Experimentally, Li6NBr3 (Fm-3m) has a volume of 17.59 Å³/atom (diffraction).
Q: What does DFT (PBE) give for Li$_{6}$NBr$_{3}$ (space group Fm-3m, no. 225)?
A: The volume is 18.3 Å³/atom.

Task: estimate the rSCAN result for Cd$_{2}$HgCl$_{6}$ (space group Immm, no. 71) (remark: doubtful: it includes the strain energy of another functional's geometry).
Answer: energy of formation -0.99 eV/atom

Q: What does r2SCAN meta-GGA give for KTlTeCl6 (space group P42/mmc) (at 4.5 GPa)?
A: The calculated band gap is 2.16 eV.

Experimentally, SiC (3C, F-43m) at ambient pressure has a smallest direct gap of 6.0 eV (298 K).
Q: What does HSE06+D3(BJ) give for 4H-SiC (space group P63mc) (at 9 GPa)?
A: The calculated smallest direct gap is 4.433 eV.

Q: What does DFT (PBE) give for a nanosheet of LaOBiS$_{2}$?
A: The electron affinity is 4.36 eV.

Task: estimate the vdW-DF result for Hf$_{2}$WS$_{3}$Te$_{3}$ (space group Cm, no. 8).
Answer: volume 26.7 Å³/atom

Q: What does RPBE give for Co$_{3}$Pd$_{3}$Sn$_{2}$ (space group R3m, no. 160)?
A: The net moment is 0.53 μB/atom.

Task: estimate the HSE06 hybrid DFT result for a nanosheet of Ge$_{2}$S$_{3}$Se (remark: doubtful: the step to a band edge, which was taken from another method's bands, may not hold here).
Answer: calculated band gap 0.93 eV

Q: What does GLLB-SC give for MgCd$_{2}$HgSe$_{4}$ (space group Pmm2, no. 25) (+3% uniaxial deformation along [010])?
A: The hole mass (harmonic mean over directions) is 0.313 m_e.

In experiments on Pb (Fm-3m), the volume is 30.32 Å³/atom (diffraction).
Task: estimate the r2SCAN meta-GGA result for bcc Pb.
Answer: volume 31.1 Å³/atom

Task: estimate the DFT-LDA result for Mg2AsI (space group R3m).
Answer: lowest optical phonon at the zone centre (negative if imaginary) 38.20 cm⁻¹

Q: What does DFT-LDA give for Bi$_{4}$TeSe$_{3}$ (space group R-3m, no. 166) ((0001)-plane biaxial strain: -1%)?
A: The volume is 27.9 Å³/atom.

Q: What does BLYP give for Sr2CdFeO4 (space group I4/mmm) (-2.4% biaxial strain in the (100) plane, other dimensions held)?
A: The density of states within about 0.2 eV of the Fermi level is 0.516 states/eV per atom, the spin polarisation near the Fermi level is -73.18 % and the largest spin moment on one atom is 2.398 μB.

Task: estimate the SevenNet-0 (machine-learned potential) result for Pb3HfF10 (space group Pmmm).
Answer: energy of formation -2.78 eV/atom

Task: estimate the DFT (PBEsol) result for Mn$_{3}$CuZn$_{4}$ (space group Cmmm, no. 65) (+1.2% [010]/[001] shear strain).
Answer: mean distance to the nearest neighbour 2.565 Å, shortest distance from Cu to its first shell of neighbours 2.549 Å and longest distance from Cu to its first shell of neighbours 2.747 Å

Q: What does DFT (PBEsol) give for RhCu$_{2}$Al (space group P4/mmm, no. 123)?
A: The calculated band gap is 0.00 eV.

Task: estimate the LDA (VWN) result for ZrSSe (space group P3m1, no. 156).
Answer: calculated smallest direct gap 1.135 eV

Task: estimate the DFT (PBE) result for PtNiGeSi (space group Pm, no. 6) ((001)-plane biaxial strain: +2.4%).
Answer: longest distance from Pt to its first shell of neighbours 3.036 Å and strain normal to the (001) plane -2.597 %

Q: What does PBE+D3(BJ) give for Mo$_{2}$Se$_{3}$Te (space group P-3m1, no. 164) (remark: doubtful: the gap is so narrow that the bands may be inverted)?
A: The hole mass (harmonic mean over directions) is 1.548 m_e.

Q: What does revPBE give for a nanosheet of ZnIn$_{2}$S$_{4}$ (+2.4% in-plane biaxial strain) (remark: doubtful)?
A: The work function is 4.42 eV.

Q: What does LAK give for In$_{2}$Al$_{3}$As$_{5}$ (space group R3m, no. 160) (+3% biaxial strain in (0001), no Poisson relaxation)?
A: The calculated band gap is 0.99 eV.

Q: What does DFT (PBEsol) give for Sn$_{2}$STe (space group P4/mmm, no. 123) (under 0.5 GPa pressure)?
A: The lowest optical phonon at the zone centre (negative if imaginary) is -98.16 cm⁻¹.

Q: What does DFT (PBEsol) give for Mn$_{2}$PAs (space group Pmn2$_{1}$, no. 31)?
A: The net moment is 0.74 μB/atom.

Task: estimate the SevenNet-0 (machine-learned potential) result for HfTiO$_{4}$ (space group C2/m, no. 12) (-1.5% uniaxial deformation along [010]).
Answer: volume 12.9 Å³/atom